First-principles data

| Formula | Space group | System | expt. | Theory | Remark | Result |
|---|---|---|---|---|---|---|
| SnPtSe2S2 | P21/m | 2 + 2 superlattice | - | rev-vdW-DF2 | - | electron band mass 0.38 mₑ |
| Hf4H7O | No. 215 | - | - | PBEsol | - | electronic DOS in a window of about ±0.4 eV centered on the Fermi energy 0.288 states/eV per atom |
| CoNiTa4 | P4/nmm | 2 + 2 superlattice | - | SevenNet-0 (machine-learned potential) | - | E_f 0.14 eV atom⁻¹ |
| stannic sulfide | - | two-dimensional structure, two layers, parallel, S over a deeper S | - | PBE+D3(BJ) | - | valence band maximum below the vacuum level 6.72 eV |
| WGe2 | I4/mmm | - | - | SevenNet-0 (machine-learned potential) | - | atomic volume 15.5 Å3/atom |
| WMoS2Te2 | No. 156 | - | - | GW (G0W0@PBE) | - | calculated band-gap energy 0.87 eV |
| A-lanthanum sesquioxide | - | - | - | PBEsol | doubtful | electron band mass 1.28 mₑ |
| zirconium disulphide | - | two-dimensional structure, two layers, parallel, S over a deeper S | - | PBE+D3(BJ) | - | a 3.636 Å; average nearest-neighbor distance 2.557 Å; thickness t measured between outermost atomic centres 8.661 Å; interlayer separation d (center to center) 5.740 Å |
| gallium monophosphide | - | - | volume = 20.24 Å³/atom (diffraction) | GFN1-xTB (tight binding) | - | atomic volume 22.5 Å3/atom |
| indium(II) sulfide | - | two-dimensional structure | - | r2SCAN+D3(BJ) | - | valence band maximum below the vacuum level 6.70 eV |
| iron dibromide | - | two-dimensional structure, two layers, parallel, Br over a deeper Br | - | HSE06 | - | largest local magnetic moment (spin contribution) 3.635 Bohr magnetons |
| InBN2 | No. 156 | - | - | PBEsol | - | density 6.142 g/cm^3; average nearest-neighbor distance 1.702 Å; a 3.040 Å; unit-cell parameter c 5.189 Å; average distance between In and its 4 nearest neighbours 2.077 Å |
| alpha-elemental chromium | - | - | volume = 11.99 Å³/atom (diffraction) | MEAM (force field) | - | atomic volume 12.0 Å3/atom |
| SrTiO3 | P4mm | - | SrTiO3 (Pm-3m): electron mass = 1.5 mₑ (a cyclotron mass, at a low temperature, by quantum oscillations, on electron-doped single crystals) | revTPSS | - | electron band mass 0.60 mₑ |
| Bi2Se3 | - | sheet, two layers, turned 180°, Se over Bi | - | PBE+D4 | - | electron affinity (EA) 5.06 eV |
| IrNiPtCu3 | No. 156 | 1 + 1 superlattice | - | r2SCAN | doubtful: it includes the strain energy of another functional's geometry | E_f 0.01 eV atom⁻¹ |
| SnGeO4 | No. 113 | - | - | PBEsol | - | E_f -1.75 eV atom⁻¹ |
| PbCl2 | - | sheet, two layers, turned 180°, Cl over Cl | - | PBEsol | - | electron affinity (EA) 4.39 eV |
| PrTaTe | No. 129 | - | - | PET-OMat-S (machine-learned potential) | - | E_f -0.47 eV atom⁻¹ |
| BiSbTe3 | - | two-dimensional structure, two layers, parallel, Te over a deeper Te | - | PBE+D3(BJ) | doubtful | electron affinity (EA) 4.32 eV |
| Co2Ni2GeSi3 | No. 6 | - | - | r2SCAN | doubtful: it includes the strain energy of another functional's geometry | E_f -0.38 eV atom⁻¹ |
| HfSnCl8 | No. 2 | 2 + 2 superlattice | - | PBE+D3(BJ) | doubtful | electron band mass 2.12 mₑ |
| CeLaTa2S2 | No. 99 | - | - | PBE | - | a 3.895 Å; unit-cell parameter c 9.519 Å; density 8.108 g/cm^3; average nearest-neighbor distance 2.764 Å; average distance between S and its 5 nearest neighbours 2.806 Å |
| MgScAu6 | No. 164 | 2 + 2 superlattice | - | PBE | - | electronic DOS in a window of about ±0.4 eV centered on the Fermi energy 0.463 states/eV per atom |
| LiLaCdAs2 | No. 47 | - | - | r2SCAN | - | E_f -0.88 eV atom⁻¹ |
| TaNbW2C2N2 | No. 25 | 1 + 1 superlattice | - | PBEsol | - | electronic DOS in a window of about ±0.4 eV centered on the Fermi energy 0.138 states/eV per atom |
| GeBrI | - | sheet | - | HSE06 | doubtful | electron affinity (EA) 3.82 eV |
| CdZn3SeSTe2 | No. 156 | 1 + 1 superlattice | - | Stillinger-Weber (force field) | - | second-order elastic constant C44 27.15 GPa; ω_max(Γ) of the simulation cell 404.6 1/cm; Hill-averaged Poisson ratio 0.318; polycrystalline longitudinal sound velocity 4.605 km/s; transverse elastic wave velocity in the polycrystal 2.380 km/s; Debye temperature (elastic) 268.2 K |
| Al2AsP | P3m1 | 4 + 4 superlattice | - | PBE | - | atomic volume 22.1 Å3/atom |
| ThPSe | No. 129 | - | - | PBEsol | - | calculated band-gap energy 0.00 eV |
| WCo2Al | No. 123 | - | - | PET-OMat-S (machine-learned potential) | - | second-order elastic constant C11 370.9 GPa; second-order elastic constant C12 90.77 GPa; second-order elastic constant C13 171.1 GPa; second-order elastic constant C33 240.2 GPa; second-order elastic constant C44 101.7 GPa; ω_max(Γ) of the simulation cell 303.4 1/cm |
| Ga2SeS | - | two-dimensional structure, two layers, turned 180°, S over a hollow | - | PBEsol+D3 | - | calculated lowest direct bandgap 1.795 eV |